DFT results

## Ga2SSe2 (space group Cc)
PBEsol+D3(BJ) results
remark: doubtful: it includes the strain energy of another functional's geometry
E_f: -0.6 eV atom⁻¹

## As2Rb2SSc2 (space group I4/mmm)
DFT-HSE06 results
computed energy band gap: 0.0 eV

## Sc2S2Te (space group Immm), +3% biaxial strain in the (001) plane, other dimensions held
optB88-vdW results
computed lowest direct bandgap: 1.357 eV

## Co7Ge (space group Fm-3m)
BEEF-vdW results
V/N: 11 Å3/atom

## IrMn3RhSe8 (space group Cm), at 2 GPa
HSE12s results
remark: not the ground state
largest single-site spin moment (m_max): 4.408 Bohr magnetons

## Ti3Mn5Co3Zn (space group P3m1)
DFT-r2SCAN results
remark: doubtful
magnetic moment per atom: 0.2 μB per atom

## CdMgPbS4Zn (space group I-4), on the lattice of MgCdZnHgS4
DFT-HSE06 results
computed lowest direct bandgap: 2.955 eV

## Hg2Pb3S4Te (space group R3m)
DFT (LDA) results
near-Fermi-level density of states (DOS, window half-width ≈ 0.2 eV): 0.117 states/eV per atom

## As3Fe2P5Si8 (space group P1), P1 order with 47% unlike pairs
DFT-HSE06 results
E_f: -0.1 eV atom⁻¹

## AsBaHfO8P (space group Cm), +2.4% biaxial strain in the (100) plane
mBJ results
remark: doubtful
average electron effective mass: 1.35 m0

## Co2Ni3Pt2 (space group R-3m), -3.6% uniaxial strain along [1-100], other dimensions held
EAM (force field) results
strain energy: 14.82 meV/atom
uniaxial stress σ (positive in tension): -11.42 GPa

## PtRu (space group P4/mmm)
vdW-DF-C09 results
frequency of the lowest Γ-point optical mode (negative values denote imaginary frequencies): 157.8 cm⁻¹

## urea (CH4N2O), at 6 GPa
QSGW results
computed lowest direct bandgap: 8.905 eV
experiment: CH4N2O (P-421m) at ambient pressure: optical gap 6.18 eV (optical data)

## SSe (space group P1), +3% biaxial strain in the (001) plane
rMGGAC results
average electron effective mass: 0.95 m0

## Cl3CuFeI (space group P1)
r²SCANh results
remark: not the ground state
computed energy band gap: 1.4 eV

## RuV7 (space group Im-3m)
DFT-HSE06 results
frequency of the lowest Γ-point optical mode (negative values denote imaginary frequencies): 168.0 cm⁻¹

## Ga4V5 (space group I4/mmm)
PET-OMat-S (machine-learned potential) results
frequency of the lowest Γ-point optical mode (negative values denote imaginary frequencies): 106.0 cm⁻¹

## GaV3 (space group P63/mmc), on the lattice of V3Sn
DFT-HSE06 results
computed energy band gap: 0.0 eV
experiment: unstrained GaV3 (phase not stated): band gap 0 eV (a metal, no gap)

## O8TiZr3 (space group P-43m)
LAK results
E_f: -3.7 eV atom⁻¹

## S2TeZr (space group Pm)
DFT (LDA) results
near-Fermi-level density of states (DOS, window half-width ≈ 0.2 eV): 0.098 states/eV per atom

## HfIrSi5 (space group P4/mmm), on the lattice of HfIrGa5
WC results
computed energy band gap: 0.0 eV

## Cu2HfZn (space group P4/mmm)
DFT-r2SCAN results
remark: without LO-TO splitting
highest optical phonon frequency at Γ: 191 cm⁻¹

## NbSTa (space group P4mm)
r²SCAN+D3(BJ) results
near-Fermi-level density of states (DOS, window half-width ≈ 0.2 eV): 0.535 states/eV per atom

## Cd2Pb4Se3Te3 (space group Cm), at 1.5 GPa
DFT-HSE06 results
computed energy band gap: 0.8 eV